| Compound | Space group | System | experimental value | Functional | Volume [A^3/atom] |
|---|---|---|---|---|---|
| Bi$_{2}$SnSe$_{4}$ | R-3m | - | - | r²SCAN | 29.4 |
| LaCu$_{4}$Al$_{2}$ | Pnma | - | - | r²SCAN | 15.8 |
| Ni$_{7}$PdS$_{16}$ | R-3 | - | - | r²SCAN | 15.6 |
| orthorhombic sodium tantalate | Pnma | spin-unpolarized | NaTaO3 (Pnma): volume = 11.74 Å³/atom (diffraction) | r²SCAN | 11.7 |
| YAg8Al7O16 | P-3m1 | - | - | r²SCANh | 11.6 |
| MgZnTeSe | I2$_{1}$2$_{1}$2$_{1}$ | - | - | r²SCAN+rVV10 | 27.3 |
| Ti7V16SiO56 | R-3 | - | - | r²SCAN | 15.1 |
| ZrTaO4 | P21/c | - | - | HSE06 | 12.2 |
| hexagonal CeInPd2 | P63/mmc | - | volume = 21.32 Å³/atom (diffraction) | r²SCAN | 21.5 |
| YBi$_{3}$O$_{6}$ | Ia-3 | - | - | r²SCAN | 16.5 |
| Ba$_{2}$Mg$_{7}$ | R-3m | - | - | r²SCAN | 31.0 |
| Sr$_{2}$IrO$_{3}$ | Immm | - | - | r²SCAN | 15.1 |